Calculated properties

| Crystal | Symmetry | System | Method | Remark | B0 [GPa] | measured |
|---|---|---|---|---|---|---|
| IrSi | P213 | - | PBE | - | 247 | - |
| Ag | Fm-3m | - | SevenNet-l3i5 (machine-learned potential) | - | 93 | bulk modulus = 103 GPa (fcc, polycrystal) |
| CdZnSSe | R3m | - | RPBE | - | 51 | - |
| antifluorite Rb2S | Fm-3m | - | r2SCAN+D3(BJ) | - | 19 | - |
| rock-salt InN | Fm-3m | - | PET-OMAD-S (machine-learned potential) | - | 172 | bulk modulus = 163 GPa (rock-salt, high-pressure phase, zero-pressure value, energy-dispersive XRD) |
| fcc Ti | - | - | GFN1-xTB (tight binding) | - | 155 | Ti (P63/mmc): bulk modulus = 110 GPa (commercial purity) |
| TiSSe | P-3m1 | external pressure of 2 GPa | rev-vdW-DF2 | - | 55 | - |
| rock-salt CrN | Fm-3m | - | LDA | not the ground state | 347 | bulk modulus = 257 GPa (powder, 300 K, synchrotron X-ray diffraction in a large-volume press) |